Calculated properties

PBEsol+DMFT predicts that Mo3Co3Ag2 [No. 25] has a maximum dynamically screened moment of a d shell in the paramagnetic state of 0.768 μB, a largest instantaneous d-electron local moment of 1.819 μB and a quasiparticle mass renormalization of 1.915.
PBEsol gives Hg2Pb3SSe4 [No. 160] (remark: doubtful: the gap is so narrow that the bands may be crossed or inverted) a calculated smallest valence-to-conduction band gap at the same k-point of 0.345 eV.
HSE06 gives ordered Cd0.5Hg0.5Se [No. 115] a calculated Eg of 0.68 eV.
SevenNet-l3i5 (machine-learned potential) gives TiCo4Cu [No. 216] a ΔEf of -0.13 eV atom⁻¹.
MS2 gives cubic PbHfO3 [No. 221] a ΔEf of -2.48 eV atom⁻¹.
TM predicts that Cs3NbSe2Te2 [No. 42] (remark: doubtful: it includes the strain energy of another functional's geometry) has a ΔEf of -1.00 eV atom⁻¹.
r²SCAN predicts that Cs2RbBiF6 [No. 225] has a volume per atom of 23.6 A^3/atom. Experiment gives it a volume of 22.96 Å³/atom (diffraction).
HSE06 predicts that In8Al2P8BiSb [No. 6] (-1% biaxial strain in the (010) plane) has a calculated Eg of 0.60 eV.
LDA (VWN) gives ScAu4Sn [No. 216] a density of states within about 0.2 eV of the Fermi energy of 0.488 states/eV per atom.
CHGNet 0.3.0 (machine-learned potential) gives Na2InBiI6 [No. 146] (-1% biaxial strain in the (0001) plane) an energy relative to the unstrained structure of 0.183 meV/atom and a half-trace of the in-plane stress tensor (compression negative) of -0.066 GPa.
r²SCAN predicts that YWO4 [No. 65] (+3% biaxial strain in the (010) plane, other dimensions held) has a density of states within about 0.2 eV of the Fermi energy of 0.421 states/eV per atom, an energy relative to the unstrained structure of 37.93 meV/atom and a half-trace of the in-plane stress tensor (compression negative) of 14.83 GPa.
optB86b-vdW predicts that LuZnGe [No. 194] has a volume per atom of 18.8 A^3/atom.